DFT results

Task: estimate the rev-vdW-DF2 result for cubic diamond (C).
Answer: average κL at room temperature 2206 W/(m K) and mean phonon thermal conductivity κph at room temperature, excluding phonon-isotope scattering 3077 W/(m K)
When it is measured, the thermal conductivity is 2000 W/(m K) (diamond).

Q: What does PET-OMAD-S (machine-learned potential) give for InGa6AlN8 (P-42m)?
A: The average κL at room temperature is 57.85 W/(m K), the lattice thermal conductivity perpendicular to the c axis at room temperature is 62.36 W/(m K), the phonon thermal conductivity along the c-axis at room temperature is 48.83 W/(m K) and the mean phonon thermal conductivity κph at room temperature, excluding phonon-isotope scattering is 60.82 W/(m K).

Q: What does PET-MAD-S 1.6 (machine-learned potential) give for ScInGaN3 (P3m1) (at 12 GPa)?
A: The average κL at room temperature is 11.17 W/(m K), the lattice thermal conductivity perpendicular to the c axis at room temperature is 11.38 W/(m K), the phonon thermal conductivity along the c-axis at room temperature is 10.75 W/(m K) and the mean phonon thermal conductivity κph at room temperature, excluding phonon-isotope scattering is 11.21 W/(m K).

Q: What does PET-OMat-S+D3(BJ) (machine-learned potential) give for HfSiO4 (I41/amd) (-3% biaxial strain in the (001) plane)?
A: The average κL at room temperature is 17.92 W/(m K), the lattice thermal conductivity perpendicular to the c axis at room temperature is 17.95 W/(m K), the phonon thermal conductivity along the c-axis at room temperature is 17.86 W/(m K) and the mean phonon thermal conductivity κph at room temperature, excluding phonon-isotope scattering is 18.06 W/(m K).
Experiment gives unstrained HfSiO4 (I41/amd) a thermal conductivity of 11 W/(m K) (polycrystal, 295 K).